cubic Nb (Im3̄m), -0.75% (001) biaxial strain by r2SCAN+SOC => cell volume per atom 17.9 Å³/atom; vs measured: unstrained Nb (Im-3m): volume = 17.98 Å³/atom (diffraction)
hexagonal In₂PCl (P6̄m2) by GLLB-SC (remark: doubtful) => electron band mass 0.64 m₀
ZrVSi2 (P21/m) by WC => formation enthalpy -0.64 eV/atom
rock-salt YP (Fm-3m) by WC => D(E) averaged from about 0.2 eV below to about 0.2 eV above EF 0.111 states/eV per atom
FeCoPtNi (Pmmm), -0.8% biaxial strain in the (001) plane by DFT-PBE => a 3.612 angstrom, lattice constant b 3.626 angstrom, lattice parameter c 3.771 angstrom, ρ_calc 12.39 g/cm3, mean NN distance 2.559 angstrom, minimum first-shell distance around Pt 2.559 angstrom
tetragonal SnSi₂ (I4̄m2), -1.6% (110) biaxial strain by DFT-r2SCAN => a 4.101 angstrom, lattice parameter c 17.23 angstrom, ρ_calc 4.010 g/cm3, mean NN distance 2.478 angstrom, minimum first-shell distance around Sn 2.552 angstrom, d_max from Sn to its first coordination shell 2.561 angstrom
trigonal TiTa₃Co₈ (P3m1) by MACE-MPA-0 (machine-learned potential) => modulus of rigidity (Hill average) 65.84 GPa, polycrystalline Young's modulus (Hill) 178.7 GPa, C11 320.9 GPa, C12 166.0 GPa, C13 153.1 GPa, C33 296.0 GPa
senarmontite (Sb₂O₃), (001)-plane biaxial strain: +1%, cell clamped out of plane by HSE06@PBE => computed band-gap energy 4.11 eV; vs measured: unstrained Sb2O3 (senarmontite, Fd-3m): band gap = 4.2 eV
orthorhombic ordered Ta₀.₇₅Nb₀.₂₅C (Cmmm), +1.5% uniaxial deformation along [001] by DFT-PBE => cell volume per atom 11.3 Å³/atom
hcp Ta (P6₃/mmc) by EAM (force field) (remark: doubtful: it relaxed to a cell whose proportions differ from the given one's by over 8%) => relative energy vs. the P42/mnm polymorph 61.21 meV/atom
rhombohedral CdGeP₂ (R3m), +1.5% (0001) biaxial strain by DFT (LDA) => cell volume per atom 22.7 Å³/atom; vs measured: unstrained CdGeP2 (I-42d): volume = 22.15 Å³/atom (diffraction)
cubic In (Im3̄m) by SCAN => cell volume per atom 26.5 Å³/atom; vs measured: In (I4/mmm): volume = 25.49 Å³/atom (diffraction)
trigonal RhCo₂ (P3̄m1) by DFT-PBEsol => cell volume per atom 11.7 Å³/atom
TiVO4 (Cmmm), +0.75% biaxial strain in the (100) plane by DFT-PBE => D(E) averaged from about 0.2 eV below to about 0.2 eV above EF 0.506 states/eV per atom, spin polarization around the Fermi energy 99.79 %, largest single-site spin moment (m_max) 0.957 Bohr magnetons, E_strain 1.805 meV/atom, avg. in-plane stress (+ = tension) 3.995 GPa
monoclinic Pd₂Ni₂GeSi₃ (Pm) by SevenNet-0 (machine-learned potential) (remark: doubtful: it relaxed to a cell whose proportions differ from the given one's by over 8%; without LO-TO splitting) => highest optical phonon frequency at Γ 352 1/cm
trigonal NbSi₇C₈ (P3m1), +1.5% (0001) biaxial strain by GFN1-xTB (tight binding) => D(E) averaged from about 0.4 eV below to about 0.4 eV above EF 0.199 states/eV per atom
monoclinic Ta₃VS₁₀ (Pm) by HSEsol => computed smallest valence-to-conduction band gap at the same k-point 1.690 eV
orthorhombic In₂GaP₂Sb (Imm2), at the lattice parameters of In₂GaAs₂Sb by PET-OMat-S (machine-learned potential) (remark: without LO-TO splitting) => highest optical phonon frequency at Γ 290 1/cm
zinc-blende Sn₀.₅Ge₀.₅ by PET-OMAD-S (machine-learned potential) => cell volume per atom 28.5 Å³/atom
cubic TiMoCoAl (F4̄3m) by DFT-PBE => D(E) averaged from about 0.2 eV below to about 0.2 eV above EF 1.083 states/eV per atom, mean magnitude of the group velocity on the Fermi surface 2.428 10⁵ m/s, spin polarization around the Fermi energy -10.86 %, largest single-site spin moment (m_max) 1.378 Bohr magnetons, intraband plasma frequency ωp (isotropic average) 3.961 eV, direction-averaged ρλ 9.551 10⁻¹⁶ Ω m²
monoclinic Sr₂ZrSnO₆ (C2/m) by rigid-ion Morse (force field) => cell volume per atom 13.7 Å³/atom
Al2NP (R3m) by r2SCAN+rVV10 => min. optical phonon freq. at Γ (imag. as negative) 157.8 1/cm
tetragonal CoGa₃ (P4₂/mnm), -0.5% uniaxial deformation along [001] by DFT-PBE => E_strain 0.092 meV/atom, stress along the uniaxial loading direction (positive for tension) -0.524 GPa
MoSeTe (P-6m2), +2.25% biaxial strain in the (0001) plane, other dimensions held by rev-vdW-DF2 => mean NN distance 2.644 angstrom, minimum first-shell distance around Te 2.732 angstrom, d_max from Te to its first coordination shell 2.740 angstrom